{"compound": "InBP2", "space_group": "#160", "system": "(11-20) surface, t_film = 5.4 Å", "method": "DFT-PBEsol", "conduction band minimum below the vacuum level [eV]": 4.09}
{"compound": "Li3Sb", "space_group": "Fm-3m", "system": "(110) surface, 4.6 Å film", "method": "GLLB-SC", "calculated Eg (direct) [eV]": 1.590, "experiment": "Li3Sb (Fm-3m): smallest direct gap 3.1 eV (film, optical)"}